Calculated properties

We ran MACE-MPA-0 (machine-learned potential) on ordered Cd0.125Zn0.875O (space group P3m1, No. 156) and found that its mean atomic volume is 12.9 A^3/atom.
When C2H8CdI2N4Se2 (space group P21/c, No. 14) is calculated with rVV10, the mean atomic volume is 16.2 A^3/atom.
When AsNO2F6 (space group C2/m) (at 1 GPa) is calculated with vdW-DF-cx, the mean atomic volume is 11.6 A^3/atom.
We ran EAM (force field) on Au6PtAg (space group I4/mmm, No. 139) ((110) biaxial strain, ε = +0.75%) and found that its mean atomic volume is 16.7 A^3/atom.
When germane (space group I-43m, No. 217) is calculated with MACE-MPA-0+D3(BJ) (machine-learned potential), the mean atomic volume is 15.3 A^3/atom.
We ran DFT-r2SCAN on Y6NbO12 (space group R-3) and found that its mean atomic volume is 13.5 A^3/atom.
We ran MACE-MPA-0 (machine-learned potential) on CsNa2AgO2 (space group I4/mmm) and found that its mean atomic volume is 19.9 A^3/atom.
We ran DFT (LDA) on bismuth selenide (space group R-3m, No. 166) (2 GPa) and found that its mean atomic volume is 25.9 A^3/atom. As measured, Bi2Se3 (R-3m) at ambient pressure has a volume of 28.38 Å³/atom (diffraction).
We ran rev-vdW-DF2 on SnZr4S10 (space group C2/m, No. 12) and found that its mean atomic volume is 22.6 A^3/atom.
We ran r2SCAN+rVV10 on L12 Pd3Cr (space group Pm-3m, No. 221) and found that its mean atomic volume is 14.6 A^3/atom.
We ran DFT-r2SCAN on ordered Sn0.5Ge0.5O2 (space group Cmmm, No. 65) and found that its mean atomic volume is 10.7 A^3/atom.
When Au2Cr (space group I4/mmm, No. 139) is calculated with r2SCAN+rVV10, the mean atomic volume is 16.7 A^3/atom.